First-principles data

[PET-OMat-S (machine-learned potential)] CrMoCN [P3m1]: mean atomic volume = 9.4 Å³ per atom
[DFT-LDA] cadmium metasilicate [C2/m], (100) face, 13.5 Å thick: calculated band gap = 1.98 eV [lab value: bulk CdSiO3 (P21/c): band gap 5.1 eV (powder, 10 K, synchrotron UV-VUV luminescence excitation edge)]